Calculated properties

Crystal & Space group & Case & Theory & Result & observed \\
\hline
SnGe$_5$N$_8$ & F$\bar{4}$3m, no. 216 & -0.8% biaxial strain parallel to (001) & PET-MAD-S 1.6 (machine-learned potential) & volume 10.4 Å^3/atom & - \\
Al$_6$RhGe$_2$ & P$\bar{6}$2m, no. 189 & - & r2SCAN & phonon resistivity ρ$_{ph}$ perpendicular to c at room temperature 22.94 μΩ-cm; e-ph resistivity at room temperature (I ∥ c) 9.156 μΩ-cm; e-ph coupling constant 0.363; mean free path of electrons at room temperature 13.37 nm & - \\
V2CuSi & P4/mmm & - & HISS & computed E$_g$ 0.00 eV & - \\
InLa$_2$Te & Cmcm, no. 63 & - & HSE06 & lowest zone-centre optic mode frequency (negative when imaginary) 37.74 cm^-1 & - \\
SiBiS$_3$ & P$\bar{3}$1m, no. 162 & - & rVV10 & bulk modulus 30 GPa & - \\
silicon (Si) & Ia$\bar{3}$, no. 206 & -1.6% biaxial strain parallel to (001) & Stillinger-Weber (force field) & volume 17.6 Å^3/atom & unstrained Si (Ia-3): volume 18.26 Å³/atom (diffraction) \\
InYSe$_2$ & R3m, no. 160 & - & PBEsol & C33 82.93 GPa; C44 20.05 GPa; VRH Poisson's ratio 0.281; polycrystalline longitudinal elastic wave velocity v$_l$ 3.557 km/s; polycrystalline transverse sound velocity 1.962 km/s; θ$_D$ from elastic constants 216.1 K & - \\
NbTiC$_2$ & Pmm2, no. 25 & same cell size and shape as WNbC$_2$ & optB86b-vdW & density of states within about 0.2 eV of the Fermi energy 0.852 states/eV per atom; mean carrier speed at the Fermi energy 2.657 10⁵ m/s & - \\